Calculated properties

CSiO4 (space group F-43m) | DFT-PBE | νH: 0.329 | longitudinal wave speed cL in a polycrystal: 11.17 km/s | transverse sound velocity vt of the polycrystalline aggregate: 5.645 km/s | Debye temperature from elastic wave velocities: 788.7 K
cubic perovskite BaMoO3 | DFT-PBEsol | νH: 0.292 | longitudinal wave speed cL in a polycrystal: 6.711 km/s | transverse sound velocity vt of the polycrystalline aggregate: 3.640 km/s | Debye temperature from elastic wave velocities: 515.5 K
3C-elemental silver | DFT-PBE | νH: 0.364 | longitudinal wave speed cL in a polycrystal: 3.594 km/s | transverse sound velocity vt of the polycrystalline aggregate: 1.661 km/s | Debye temperature from elastic wave velocities: 213.1 K [experimental value: Poisson's ratio 0.38 (298 K), longitudinal speed of sound 3700 m/s (298 K, approximate typical value), transverse speed of sound 1.61 km/s (isotropic), Debye temperature 225 K (bulk)]
alpha-tin | DFT-PBEsol | νH: 0.279 | estimated Vickers hardness (empirical correlation): 3.324 GPa | longitudinal wave speed cL in a polycrystal: 3.556 km/s | transverse sound velocity vt of the polycrystalline aggregate: 1.968 km/s | Debye temperature from elastic wave velocities: 200.2 K [experimental value: Debye temperature 210 K (gray); Sn (I41/amd): longitudinal speed of sound 3300 m/s, or 3.3 km/s (293 K), transverse speed of sound 1.67 km/s (polycrystal, 295 K); Sn (body-centred tetragonal, I41/amd): Knoop hardness 7 kgf/mm²; Sn (tetragonal, I41/amd): Poisson's ratio 0.33 (298 K)]